First-principles data

Q: What does r2SCAN give for HfZr2N [Immm]?
A: The formation energy per atom is -1.02 eV/atom.

Q: What does r2SCAN give for TiNbCu [P4/nmm]?
A: The bulk modulus B0 is 148 GPa.

Q: What does PBEsol give for ordered In0.5Ga0.5Bi [P-4m2]?
A: The formation energy per atom is 0.03 eV/atom.

Task: estimate the r²SCAN+U result for VSiO3 [R-3].
Answer: net magnetic moment μ 0.00 μ_B/atom

Task: estimate the r2SCAN result for CuMnGaS3 [Cm].
Answer: bulk modulus B0 75 GPa

Q: What does Boltzmann equation in r²SCAN+rVV10 give for InGe2Sb [I-42d] (remark: without scattering by electrons; metallic, and in good metals electrons carry most of the heat; the lattice part leaves out scattering by electrons, so may be too high)?
A: The ratio of maximum to minimum directional lattice thermal conductivity at 300 K from the Boltzmann transport equation with the r2SCAN functional is 1.08, the 300 K lattice thermal conductivity (LTC) in the lowest-κ direction from r2SCAN Boltzmann transport calculations is 16.20 W/m-K and the average κL at 300 K (BTE, r2SCAN) is 17.03 W/m-K.

Task: estimate the derived from displacements and Berry phases for the dielectric response (r²SCAN+U) result for Sr4V4O11 [Pm].
Answer: lowest IR-active phonon frequency 97 1/cm

Q: What does r2SCAN give for the TbMoO4Cl(001) surface [C2/m] (remark: 4f levels left out)?
A: The ionization potential (IP) is 8.58 eV.

Q: What does r²SCAN+U give for ErCrTeO6 [P-31c]?
A: The volume per atom is 12.1 Å3/atom.

Task: estimate the r2SCAN result for the Ag2InGaO4(11-1) surface [P2/m].
Answer: ionization potential (IP) 5.42 eV

Task: estimate the AMSET without the carriers' screening of phonons (r²SCAN's bands fitted to HSE06's, with spin-orbit coupling) result for ordered Hg0.5Zn0.5Te [I-42d].
Answer: relative contribution of polar optical phonons to hole scattering in the pure crystal at 600 K 93 %, thermoelectric power factor (PF) anisotropy ratio, best/worst axis, with hole doping optimized for the best axis (AMSET, T = 600 K) 1.0, doping-optimised p-type AMSET power factor along the most favourable axis at 600 K 12.5 μW/(cm K²), hole conductivity σp from AMSET (10¹⁹ holes/cm³, 600 K) 45 S/cm and AMSET-calculated mobility at 600 K for a hole concentration of 10¹⁹ cm⁻³ 28 cm2/V·s

Task: estimate the r2SCAN result for the Rb4ZrTe4(110) surface [P42/nmc].
Answer: ionization potential (IP) 4.24 eV

Q: What does HSE06, on the structure from r²SCAN+U give for TlFeMo2O8 [Pnma]?
A: The high-frequency relative permittivity is 3.93.

Task: estimate the Boltzmann equation in r²SCAN result for Sr4CaO5 [R-3m] (temperature: 300).
Answer: average lattice thermal conductivity at 300 K (r2SCAN) 7.43 W/m-K, 300 K lattice thermal conductivity (LTC) in the lowest-κ direction from r2SCAN Boltzmann transport calculations 7.04 W/m-K, ratio of maximum to minimum directional lattice thermal conductivity at 300 K from the Boltzmann transport equation with the r2SCAN functional 1.08, r2SCAN BTE mode-averaged phonon linewidth normalized by frequency at 300 K 2.80 % and coherence fraction κC/(κP + κC) at 300 K from r2SCAN BTE calculations 4.80 %

Q: What does PBEsol, with HSE06's band energies give for spinel MgSc2Se4 [Fd-3m]?
A: The relative contribution of acoustic phonons to the resistivity for conduction electrons, to the nearest 5 per cent is 0.00 %, the momentum relaxation time τm of electrons is 22 fs, the μe (best axis, full e–ph matrix elements) is 78 cm2/V·s, the abs(S) at ne = 10¹⁸ cm⁻³ (same model) is 350 μV/K, the electron density-of-states effective mass (HSE06) is 0.45 m_e and the μ(m*_DOS/m0)^(3/2) for electrons is 24 cm2/V·s.

Q: What does r²SCAN+rVV10 give for Cu6Zn3As4S12 [P1]?
A: The calculated Kane energy parameter of the lowest vertical band-to-band transition is 1.90 eV.

Q: What does rev-vdW-DF2 give for PdGeTe4 [P-3m1]?
A: The volume per atom is 26.3 Å3/atom.

Q: What does strained cells' levels (r²SCAN, without spin-orbit coupling) give for Ba3NbAs3O [Pnma]?
A: The hole deformation potential is 2.1 eV.

Task: estimate the r2SCAN result for Sc3RuSi3 [C2/m].
Answer: net magnetic moment μ 0.00 μ_B/atom

Task: estimate the r2SCAN result for Heusler Pd2MnSn.
Answer: formation energy per atom -0.53 eV/atom

Task: estimate the r²SCAN+rVV10 result for MgMnF6 [R-3].
Answer: density ρ 3.56 g/cm3, signed distance to the hull of all other phases (positive above) -80 meV/atom and atomisation energy per atom 4.49 eV/atom
In experiments on it, the density is 3.39 g/cm³ (LiSbF6 type, X-ray density).

Q: What does r²SCAN+rVV10 give for Mg2Al2Se5 [P-3m1]?
A: The LTC in the direction of easiest heat flow at 300 K from the phonon Boltzmann equation at the r2SCAN level is 8.38 W/m-K.

Q: What does r²SCAN+U+rVV10 give for Na3Mn2Cl8 [P-1] (remark: the magnetic order is undecided)?
A: The net magnetic moment μ is 0.69 μ_B/atom.

Task: estimate the r2SCAN result for the Pd5GeSb(101) surface [P4/mmm].
Answer: WF 4.51 eV

Task: estimate the LDA result for Fe3Al [Fm-3m] (compare: structure).
Answer: volume V calculated within the local density approximation (LDA) 10.83 Å3/atom, LDA formation energy -0.095 eV/atom and LDA max. site moment 2.15 Bohr magnetons
Measurements on it find a formation enthalpy of -78 kJ/mol (assessed experimental data).

Task: estimate the r2SCAN result for the (010) surface of Dy2Fe15Co2C [C2/m].
Answer: γ_surf 2.09 J/m2

Q: What does r2SCAN give for Li7In2 [P-3m1]?
A: The G-modulus is 12 GPa and the Young modulus is 30 GPa.

Q: What does r²SCAN+rVV10 give for BaPd2S4 [P21/m]?
A: The G-modulus is 22 GPa and the Young modulus is 59 GPa.

Task: estimate the r2SCAN result for Ba7ZrN6 [Pbcn].
Answer: G-modulus 20 GPa and Young modulus 53 GPa

Task: estimate the r2SCAN result for Ti4FeZn [P4/mmm].
Answer: bulk modulus B0 138 GPa

Q: What does r²SCANh give for Hg2BeTe3 [Cmc21]?
A: The formation energy per atom is -0.31 eV/atom.

Q: What does r2SCAN give for the Nb4CoSi(221) surface [P4/mcc] (no spin)?
A: The γ_surf is 2.71 J/m2.